## Fe2SiO4 (Pnma)
r2SCAN+U results
G: 46 GPa
E: 124 GPa
expt.: shear modulus 50 GPa (fayalite), Young's modulus 141 GPa (296 K, from the bulk modulus and Poisson's ratio measured by Chung)

## (110) Na2ReO4 surface (I4/mmm)
DFT-r2SCAN results
remark: perhaps lowered by a distortion
surface formation energy: 0.59 J/m^2

## K3Al2SbTe3 (C2)
HSE06+D3 results
volume: 33.3 Å3/atom

## Sr3MgHfSi3O12 (Ia-3)
PBEsol ΔSCF, scaled to measurement results
est. first 4f-to-5d transition energy of Ce(III) in absorption: 2.61 eV

## As4S5 (P21/m)
an optimally tuned hybrid with spin-orbit coupling results
calculated band gap: 2.89 eV

## La5YIr3 (Cm)
DFT-r2SCAN results
volume: 32.7 Å3/atom

## SnI2 (tin(II) iodide) (P-3m1)
r2SCAN+rVV10 results
G: 8 GPa
E: 20 GPa

## Li2MgSiTe2Se2 (Pmn21)
r2SCAN+rVV10 results
formation energy per atom: -0.90 eV per atom

## (11-20) ScInAl2O6 surface (R3)
DFT-r2SCAN results
surface formation energy: 1.67 J/m^2

## CaScAl3O7 (P21)
a search for surface states (r2SCAN) results
remark: may differ on a face or cut of like energy
calculated energy depth to which empty surface states extend into the bandgap: 1.94 eV
calculated in-gap extent of occupied surface states above the bulk VBM: 0.04 eV
calculated portion of the bandgap spanned by surface states: 1.99 eV

## Cs2LiAlAs2 (Ibam)
DFT-r2SCAN results
compression modulus: 19 GPa

## Ni2Pd5O12 (P2/m)
r2SCANh results
net magnetic moment μ: 0.00 μB/atom

## Pb18Ti5TeO36 (Cm)
r2SCAN+rVV10 results
net magnetic moment μ: 0.00 μB/atom

## Rh4GeAs3 (Pm), interstitial H
DFT-r2SCAN results
net spin moment change of the simulation cell after inserting one hydrogen atom: 0.00 Bohr magnetons

## CaSiN2 (calcium silicon nitride) (I-42d)
DFT-r2SCAN results
volume: 12.0 Å3/atom
expt.: CaSiN2 (Pbca): volume 12.11 Å³/atom (150 K, diffraction)

## BeInI3 (Pmma)
r2SCAN+rVV10 results
calculated lowest direct bandgap: 2.39 eV